Computed values

With r2SCAN on PBEsol geometries, we obtain for antisite disorder in Ru2Si (Pnma) (long-range order parameter 0.74, where 1 is ordered and 0 random) a density of states at the Fermi level of 0.62 states/(eV atom) and an energy above the perfect crystal of 0.109 eV/atom.

Calculations on interstitial C next to interstitial H in C (Fd-3m) (charge 0, spin 1/2, about Cs symmetry, nucleus: C with 4 C at 1.42 to 1.61 Å, 1.42 Å from the atom with the most spin) with r2SCAN on HSE06 geometries (remark: in a test radical the isotropic part was over 25% off the all-electron value) yield an isotropic ¹³C hyperfine coupling a of -27.7 MHz and an axial ¹³C hyperfine coupling b (A∥ = a + 2b) of -1.45 MHz.

With PBE0-D3(BJ)//ωB97X-D3(BJ), we obtain for an intermediate of the gas-phase ligand exchange Ti(CH3CH(CH3)O)4 + AlH3 → TiH(CH3CH(CH3)O)3 + AlH2(CH3CH(CH3)O) (singlet, with both the old and the new bonds) (remark: not checked against measurements) an enthalpy at 298 K relative to the separated reactants of -146.2 kJ/mol.

Calculations on β-PdZn (P4/mmm, no. 123) with DFT-r2SCAN yield a lattice constant a of 2.8838 Å and a lattice constant c of 3.3491 Å. Experimentally, it has a = 2.899, c = 3.346 Å (diffraction).

With binary-encounter-Bethe (BEB) theory on Hartree-Fock orbitals with an ωB97M-V threshold, we obtain for gaseous TaCl5(CO) (name: carbonylpentachlorotantalum) (remark: not checked against measurements; its ionization threshold is unsure; Hartree-Fock's electronic state may differ from DFT's) a peak total electron-impact ionization cross section of 20.4 Å² and an electron energy at the peak of the ionization cross section of 76 eV.

Calculations on the fragmentation pathway [BH2(OH)]⁺ → BH(OH) + [H]⁺ (gas phase) with ωB97M-V//ωB97X-D3(BJ) (remark: not checked against measurements) yield a dissociation energy at 0 K of 6.96 eV.

With LAK on r2SCAN geometries, we obtain for an O atom (bonded to 1 In and 2 Ga at 1.86 to 2.06 Å) in amorphous mixed oxide of indium, gallium and zinc in the atomic proportions 1:4:1 (defect-free, quenched sample 2) (remark: such values missed their lab check; a learned potential made the glass) a quadrupole coupling C_Q of ¹⁷O of 5.37 MHz.

With CCSD(T)//ωB97X-D3(BJ), we obtain for TiBr4 + HCOOH → Ti(HCOO)Br3 + HBr (gas-phase protonolysis) (remark: the same calculation in ωB97M-V missed its lab check on transition metals' reaction enthalpies) a reaction enthalpy at 298 K of 21.5 kJ/mol.

With DFT-HSE06, we obtain for migration of the Al_Ga–V_Ga pair in wurtzite GaN (path: the lowest for long-range travel within one plane, charge -3) (remark: not checked against measurements) a migration barrier of 2.31 eV.

With ωB97M-V/SMD//B3LYP-D4 with 12 explicit outer waters plus a DLPNO-CCSD(T) correction found without them, we obtain for the ligand-exchange equilibrium [MoO3(C2H4NO2)(H2O)]⁻ + C2H5NO2 ⇌ [MoO3(C2H4NO2)(C2H5NO2)]⁻ + H2O in water (ligand, in any protonation state: glycinate) (remark: not checked against measurements, and ωB97M-V/SMD's mean absolute error on binding constants is 1.8 log units) a log10 of the equilibrium constant at 25 °C of -0.3.

Calculations on a Ga atom (bonded to 4 O at 1.82 to 1.88 Å) (the lower in coupling of 2 such) in low-density a-InGaZnO4 (ρ = 5.53 g/cm³) (defect-free, quenched sample 1) with r2SCAN with semicore states (remark: such values missed their lab check; a learned potential made the glass; the sign means little, as η is near 1) yield a quadrupole coupling C_Q of ⁷¹Ga of 13.5 MHz.

Calculations on SiCl4/Cu(110), clean surface (coverage 0.93 per nm², reacted: split into SiCl3 (on Cu) and Cl (on Cu), 1 Si-Cl bond opened) with rev-vdW-DF2 (remark: the same calculation in r2SCAN+rVV10 missed its lab check; other products may be lower) yield a reactive adsorption energy from the gas (negative if exothermic) of -1.83 eV.

Calculations on N_i in ferroelectric LiTaO3 (with the pure elements as reservoirs) with rev-vdW-DF2 with HSE06 band edges (remark: a lower state may be missing; not checked against measurements) yield a formation energy with Fermi level in mid gap of 4.28 eV and a most stable charge with Fermi level in mid gap of 0.00 e.

With B3LYP-D4/C-PCM, we obtain for the second transition state in the aqueous cleavage of the Si-Si bond of Si(SiH3)F2-SiH3 (a cluster model of silicon) by water (3 further explicit waters, in pure water, associative path; at this point: Si-Si breaks) a Si-Si distance (bond to the leaving group) of 3.372 Å and a magnitude of the imaginary frequency of 36 cm-1.

With optB88-vdW//r2SCAN+rVV10, we obtain for the reaction O-H* + Ru(tmm)(CO)3 → O-Ru(CO)3(tmm·H)* (Ru(tmm)(CO)3 = tricarbonyl(trimethylenemethane)ruthenium) at a full inhibitor layer of butanal (bound by butanal + H* → C4H9O*; 3.0 per nm²), less one molecule per cell, on hydroxylated monoclinic ZrO2(-111), with 4.5 bridging OH per nm² (1.33 nm² cell) (remark: not checked against measurements; from a constrained structure, not a true saddle; the true top may be higher) a transition-state energy (relative to the separated reactants) of -0.04 eV, an activation barrier (from the adsorbed state) of 1.07 eV and a shift of the transition-state energy by the inhibitor (inhibited less uninhibited surface, each at its best site) of -0.17 eV.

With r2SCAN ΔSCF on r2SCAN+rVV10 geometries, we obtain for a C atom (bonded to 2 H, O and C) of intact adsorbed EtOH on bare Ru(0001) surface (coverage 0.99 per nm²) a core-level C 1s binding energy (from the Fermi level, calibrated to one measured line) of 286.34 eV.